Simulation summary

DFT (r2SCAN) gives CsBr₃ [R3̄m, rhombohedral] a formation energy per atom of -1.2 eV/atom. In the lab, CsBr3 (Pnma) shows a formation enthalpy of -432.6 kJ/mol (298.15 K, National Bureau of Standards evaluation of measurements).

PET-OMat-S (machine-learned potential) predicts that VCrRuGa [F-43m] has a formation energy per atom of -0.2 eV/atom.

DFT (r2SCAN) gives Mg₂Pd₂Ga₃ [C2/m, monoclinic] a formation energy per atom of -0.5 eV/atom.

r2SCAN+D3(BJ) predicts that ordered inverse spinel Zn₂TiO₄ (remark: doubtful: it includes the strain energy of another functional's geometry) has a formation energy per atom of -2.4 eV/atom. In experiments on it, the formation enthalpy is -1649.8 kJ/mol (tetragonal, 298 K).